Computed values

formula  symmetry  case  method  result  experiment
KCuH3  I4/mcm, no. 140  (001) biaxial strain, ε = +1.5%  PBE  lowest q = 0 optical phonon frequency ν_opt (minus sign if imaginary) -235.9 cm⁻¹  -
bismuth(III) oxybromide (BiOBr)  Pnma, no. 62  -  PBEsol  lowest q = 0 optical phonon frequency ν_opt (minus sign if imaginary) 37.86 cm⁻¹; average high-frequency dielectric constant 6.742; zero-frequency electronic refractive index (directional average) 2.596  BiOBr (layered BiOBr, P4/nmm): refractive index 2.2 (nanostructure, at 1550 nm, in the basal plane, spectral ellipsometry)